Calculated properties

Task: estimate the r²SCAN+D3(BJ) result for NaBiS2 [R-3m] (-0.8% biaxial strain in the (0001) plane).
Answer: theoretical smallest direct gap 1.953 eV
Measurements on NaBiS2 (alloy, Fm-3m) find a band gap of 1.4 eV (nanostructure, optical absorption).

Task: estimate the HSE result for cubic BaTiO3.
Answer: theoretical smallest direct gap 3.166 eV
Experimentally, it has a band gap of 3.41 eV (thermal gap from high-temperature equilibrium conductivity (above 600 C), conductivity minimum vs PO2).